hexagonal YFe₂ [No. 194] (FM) was studied in DFT-r2SCAN, where its total magnetic moment per atom equals 1.3 μB/atom. Experiment gives YFe2 (Fd-3m) a saturation moment per atom of 1 μB (10 K, saturation magnetisation).
monoclinic Ta₅Nb [No. 10] (+2.4% uniaxial deformation along [001]) was studied in DFT-r2SCAN, where its volume per atom equals 18 Å^3/atom.